| compound | space group | system | method | remark | result | experiment |
|---|---|---|---|---|---|---|
| HfCl2 | R-3m | - | HSE06+D3 | - | net magnetic moment μ 0.0 μB per atom | - |
| MgBeTe2 | No. 122 | - | r2SCAN+rVV10 | - | crystal density 4.35 g/cc; formation energy with respect to competing phases 37 meV/atom; cohesive energy of the solid 3.37 eV atom⁻¹ | - |
| Cd2SnF6 | P-31m | - | HSE06 | - | calculated band-gap energy 3.5 eV | - |
| (100)-oriented gamma2′-AuCd surface | - | - | PBE | - | γ_surf 0.6 J m-2 | - |
| NbS2Cl2 | No. 2 | - | HSE06 | - | calculated band-gap energy 2.5 eV | NbS2Cl2 (C2/m): band gap = 1.89 eV (single crystal, 298 K, indirect, optical absorption) |
| ⅔ CN + ⅓ Sb on the Si face of 3C-SiC(111) at −1% strain | - | - | PBEsol | counted from the hydrogen-terminated face | surface stress change -5.36 N/m | - |
| Si, doped with 10^19.45 cm⁻³ In, grown at 900 °C | - | - | VASP (PBEsol with hybrid band edges) | in holes, at the solubility limit | doping limit in cm⁻³ (log10) 16.20 | - |
| (111)-oriented HoNiC2 surface | No. 38 | - | RPBE | - | dissociation barrier of adsorbed N2 (RPBE) 2.46 eV; RPBE energy barrier for dissociative chemisorption of N2(g) 2.02 eV; RPBE energy of N2 fragments coadsorbed on neighboring sites 0.32 eV; RPBE transition-state energy for N2 dissociation 2.02 eV; RPBE molecular adsorption energy of N2 -0.43 eV | - |
| OsAl | No. 221 | - | r²SCAN | - | formation energy per atom -0.4 eV atom⁻¹ | formation enthalpy = -77 kJ/mol (powder, direct synthesis calorimetry) |
| rock-salt scandium monosulfide | No. 225 | - | r²SCAN | - | crystal density 3.62 g/cc; cohesive energy of the solid 5.60 eV atom⁻¹; total DOS at the Fermi energy 0.512 per eV per atom | density = 3.66 g/cm³ (x-ray) |
| Zn2ScNbN4 | No. 6 | - | r²SCAN | - | formation energy per atom -1.0 eV atom⁻¹ | - |
| ditellurium iodide | No. 11 | - | r2SCAN+rVV10 | - | formation energy per atom 0.0 eV atom⁻¹ | - |
| silicon (dopant: gallium, concentration: 10^19.5 atoms/cm³, growth temperature: 950 °C) | - | - | VASP (PBEsol with hybrid band edges) | - | log10 of the hole concentration in cm⁻³ 19.50; log10 of the compensating charge density in e/cm³ 14.62; supersaturation of the dopant -0.0415 eV | - |
| lanthanum sulfide iodide | No. 61 | - | r2SCAN+rVV10 | - | crystal density 5.19 g/cc; formation energy with respect to competing phases -17 meV/atom; cohesive energy of the solid 5.14 eV atom⁻¹ | density = 5.18 g/cm³ (orthorhombic, X-ray density) |
| PbAlF7 | No. 74 | - | r²SCAN | - | net magnetic moment μ 0.0 μB per atom | - |
| CsScTe2 | No. 166 | - | r2SCAN+rVV10 | - | crystal density 5.07 g/cc; formation energy with respect to competing phases -34 meV/atom; cohesive energy of the solid 3.98 eV atom⁻¹ | - |
| Ge9As | R3m | - | r2SCAN+rVV10 | - | crystal density 5.24 g/cc; formation energy with respect to competing phases 81 meV/atom; cohesive energy of the solid 3.89 eV atom⁻¹; total DOS at the Fermi energy 0.16 per eV per atom | - |
| (0001)-oriented Zr2HgBiN surface | No. 164 | - | r²SCAN | - | γ_surf 0.1 J m-2 | - |
| tetragonal germanium arsenide | - | - | r2SCAN+rVV10 | - | calculated band-gap energy 0.0 eV | GeAs (monoclinic layered, C2/m): band gap = 0.8 eV (single crystal, 77 K, scanning tunnelling spectroscopy) |
| Cs2Cd2O3 | No. 12 | - | HSE06 | - | calculated minimum direct energy gap 2.37 eV | - |
| CN\|Ge4\|Br at −0.5% strain with 20×10¹² electrons per cm² | - | - | r²SCAN | - | Stark shift of the band gap -79 meV | - |
| Ba(BrO3)Br | No. 36 | - | r²SCAN | - | formation energy per atom -1.1 eV atom⁻¹ | - |
| Cs2SnCl4 | No. 139 | - | r2SCAN+rVV10 | - | crystal density 3.37 g/cc; formation energy with respect to competing phases 32 meV/atom; cohesive energy of the solid 3.34 eV atom⁻¹ | - |
| Cu/Pd/Pt(111) under −1% strain | - | - | VASP (RPBE) | - | d-band center -1.69 eV; lowest energy of exchange with the subsurface layer -0.57 eV; residual of OH from the linear scaling relationship (LSR) -0.41 eV; overpotential for O₂ reduction 1.63 V | - |
| Ca2O(OH)2 | No. 166 | - | r2SCAN+rVV10 | - | crystal density 2.74 g/cc; cohesive energy of the solid 4.91 eV atom⁻¹ | - |
| silicon containing 10^19.1 boron atoms per cm³, grown in a 10^−2.5 bar hydrogen atmosphere at 1150 °C and then heat-treated at 400 °C | - | - | HSE (25% exact exchange in Si, 33% in Ge) defect energies with mass action | an upper limit | log10 of the compensating charge density in e/cm³ 12 | - |
| LaCuC | P42/mmc | compare: mixture | PBEsol | - | V_0 (PBEsol) 17.49 Å³ per atom; PBEsol formation enthalpy ΔH_f at 0 K -0.034 eV atom⁻¹ | - |
| La2PdZn | Fm-3m | (110) surface | r²SCAN | - | γ_surf 0.8 J m-2 | - |
| (111)-oriented YbGeTe2 surface | No. 227 | - | r2SCAN+rVV10 | perhaps lowered by a distortion | γ_surf 0.8 J m-2 | - |
| LiMgPd | No. 129 | - | r²SCAN | - | V/N 16 Å³ per atom | - |
| Cs2PbB6O12 | No. 147 | - | r2SCAN+rVV10 | - | formation energy per atom -2.3 eV atom⁻¹ | - |
| PdHf2S6 | No. 164 | species: S, start: crystal | r2SCAN+rVV10 | the crystal is unstable | energy to release solid elemental sulfur -0.27 eV per S atom | - |